Calculated properties

r2SCAN predicts that Ag2CdSnBr6 (No. 146) (same cell size and shape as Na2CdSnBr6) (remark: without LO-TO splitting) has a highest Γ-point phonon frequency of 144 1/cm. HSE12 gives TiIrRhAl (No. 119) (remark: without LO-TO splitting) a highest Γ-point phonon frequency of 346 1/cm. r2SCAN predicts that SbGaN2 (No. 160) (remark: doubtful: it relaxed to a cell whose proportions differ from the given one's by over 8%; without LO-TO splitting) has a highest Γ-point phonon frequency of 634 1/cm. Experimentally, InN (F-43m) has a highest zone-centre phonon of 457 cm⁻¹ (film, Raman scattering). HSE06 predicts that rock-salt InN (Fm-3m) (+2.25% shear strain between [110] and [001]) (remark: without LO-TO splitting) has a highest Γ-point phonon frequency of 280 1/cm. PBEsol predicts that CaAuGe (No. 187) (remark: without LO-TO splitting) has a highest Γ-point phonon frequency of 200 1/cm. MACE-MPA-0 (machine-learned potential) gives RhSn2 (No. 140) (+2% biaxial strain parallel to (001), zero out-of-plane strain) (remark: without LO-TO splitting) a highest Γ-point phonon frequency of 144 1/cm. PBEsol predicts that SrHg2As2 (No. 166) (remark: without LO-TO splitting) has a highest Γ-point phonon frequency of 168 1/cm. EAM (force field) gives Ti5Ta (No. 189) (remark: without LO-TO splitting) a highest Γ-point phonon frequency of 278 1/cm.